At the HSE06 level, Hf1 S2 Te2 V1 in #187 shows a calculated band gap of 0.00 eV.
According to HSE06, ordered Zr₂Ge₀.₅Si₀.₅ in #97 (-1.5% (100) biaxial strain) has a calculated band gap of 0.00 eV.
At the Hartree-Fock level, As1 Bi1 Fr4 P4 in #42 shows a calculated band gap of 4.52 eV.
At the PBE0 level, Br2 Cl2 Li2 Mg1 in #65 shows a calculated band gap of 6.99 eV.
At the HSE06 level, ordered BaHf₀.₅Zr₀.₅O₃ in #225 (at 10 gigapascals) shows a calculated band gap of 5.04 eV.
According to HSE06, ordered In₀.₇₅Al₀.₂₅Sb₀.₅As₀.₅ in #5 (at 2 gigapascals) has a calculated band gap of 0.99 eV.
As measured, AgGaO2 (R-3m) has an optical gap of 2.4 eV (powder, optical onset). According to HSE06, α-AgGaO₂ has a calculated band gap of 2.06 eV.
At the HISS level, C1 Ge3 Sn2 in #156 shows a calculated band gap of 0.00 eV.
At the r2SCAN level, Ag2 F6 K1 Rh1 in #148 (in the RbAg₂RhF₆ lattice) shows a calculated band gap of 2.07 eV.
According to HSE06, La1 Lu1 Nb2 O8 in #8 has a calculated band gap of 4.33 eV.
At the HLE17 level, Al3PAsSb in Cm shows a calculated band gap of 1.92 eV.
Measurements on unstrained O3 W1 (phase not stated) find a band gap of 2.7 eV (indirect, approximate). According to HSE06, O3 W1 in #14 (under +2.4% shear between [001] and [010]) has a calculated band gap of 3.05 eV.
At the PBEsol level, Ca1 Ge1 O3 in #63 shows a calculated band gap of 2.71 eV.
In experiments on unstrained GeTe (distorted rock salt, R3m), the band gap is 0.6 eV. At the r2SCAN level, α-GeTe (-0.5% strain applied along the [1-100] axis) shows a calculated band gap of 0.53 eV.
At the BLYP level, Be1 P4 Si2 Zn1 in #82 shows a calculated band gap of 1.57 eV.
According to LDA, Ag1 Al3 P2 Te2 in #115 (in the AgAl₃As₂Te₂ lattice) has a calculated band gap of 0.57 eV.